{"formula": "NaCaMnF6", "sg": "C2/c", "xc": "PBE+U", "lattice parameter a [angstrom]": 5.632, "length of lattice vector b [angstrom]": 9.413, "c lattice constant [angstrom]": 9.654, "angle between the a and c axes of the conventional cell [deg]": 91.60}
{"formula": "CuIn2Se3Br", "sg": "P1, triclinic", "xc": "DFT (PBE)", "lattice parameter a [angstrom]": 5.865, "length of lattice vector b [angstrom]": 5.969, "c lattice constant [angstrom]": 7.145, "calculated density [g/cm³]": 4.915, "mean nearest-neighbour (NN) spacing [angstrom]": 2.499, "shortest center-to-vertex distance in the Br coordination polyhedron [angstrom]": 2.745}
{"formula": "CaZrCo4Si4", "sg": "C2/m, monoclinic", "case": "under uniaxial strain of -2.25% in the [010] direction", "xc": "DFT (PBEsol)", "lattice parameter a [angstrom]": 10.39, "length of lattice vector b [angstrom]": 3.701, "c lattice constant [angstrom]": 7.605, "calculated density [g/cm³]": 5.843, "mean nearest-neighbour (NN) spacing [angstrom]": 2.349, "shortest center-to-vertex distance in the Zr coordination polyhedron [angstrom]": 2.879}
{"formula": "manganese telluride", "sg": "Cmcm, orthorhombic", "case": "+3% equibiaxial strain in (001)", "xc": "DFT (PBEsol)", "lattice parameter a [angstrom]": 4.048, "length of lattice vector b [angstrom]": 7.568, "c lattice constant [angstrom]": 5.724, "calculated density [g/cm³]": 6.913, "mean nearest-neighbour (NN) spacing [angstrom]": 2.787, "shortest center-to-vertex distance in the Te coordination polyhedron [angstrom]": 2.787, "experiment": "unstrained MnTe (hexagonal, P63/mmc): density 6 g/cm³ (298 K)"}
{"formula": "Zr2Fe3Ga", "sg": "P6_3/mmc, hexagonal", "xc": "DFT (PBE)", "lattice parameter a [angstrom]": 5.016, "c lattice constant [angstrom]": 8.190, "calculated density [g/cm³]": 7.810, "mean nearest-neighbour (NN) spacing [angstrom]": 2.605}
{"formula": "InGa2AlS6", "sg": "R3, rhombohedral", "xc": "DFT-LDA", "lattice parameter a [angstrom]": 6.166, "c lattice constant [angstrom]": 16.63, "calculated density [g/cm³]": 4.308, "mean nearest-neighbour (NN) spacing [angstrom]": 2.382}
{"formula": "TmCr4Zn8", "sg": "I4/mmm, tetragonal", "xc": "DFT (PBE)", "lattice parameter a [angstrom]": 9.230, "c lattice constant [angstrom]": 4.680}
{"formula": "NiPS3", "sg": "C2/m", "xc": "rev-vdW-DF2", "lattice parameter a [angstrom]": 5.785, "length of lattice vector b [angstrom]": 10.02, "c lattice constant [angstrom]": 6.533, "calculated density [g/cm³]": 3.407, "mean nearest-neighbour (NN) spacing [angstrom]": 2.124, "angle between the a and c axes of the conventional cell [deg]": 107.0, "experiment": "a = 5.808, b = 10.095, c = 6.63 Å (powder X-ray diffraction, on the paper's own axes)"}
{"formula": "η2-AlCu", "case": "-1.2% equibiaxial strain in (100)", "xc": "DFT (PBE)", "lattice parameter a [angstrom]": 12.11, "length of lattice vector b [angstrom]": 4.052, "c lattice constant [angstrom]": 6.843, "calculated density [g/cm³]": 5.412, "mean nearest-neighbour (NN) spacing [angstrom]": 2.462, "shortest center-to-vertex distance in the Al coordination polyhedron [angstrom]": 2.413, "experiment": "unstrained AlCu (η, C2/m): density 5.31 g/cm³"}
{"formula": "EuPt2As2", "sg": "P4/nmm, tetragonal", "xc": "PBE+U", "lattice parameter a [angstrom]": 4.517, "c lattice constant [angstrom]": 9.930}
{"formula": "CsRbSnI6", "sg": "F-43m, cubic", "case": "under uniaxial strain of +0.75% in the [111] direction", "xc": "DFT (PBEsol)", "lattice parameter a [angstrom]": 11.53, "calculated density [g/cm³]": 4.764, "mean nearest-neighbour (NN) spacing [angstrom]": 3.135, "shortest center-to-vertex distance in the I coordination polyhedron [angstrom]": 2.870, "maximum first-shell bond length around iodine [angstrom]": 2.870, "average strain perpendicular to the loading direction [%]": -0.165}
{"formula": "Ca3CdO4", "sg": "Cmmm, orthorhombic", "xc": "DFT (PBEsol)", "lattice parameter a [angstrom]": 6.689, "length of lattice vector b [angstrom]": 9.510, "c lattice constant [angstrom]": 3.375, "calculated density [g/cm³]": 4.589, "mean nearest-neighbour (NN) spacing [angstrom]": 2.362, "shortest center-to-vertex distance in the Ca coordination polyhedron [angstrom]": 2.344}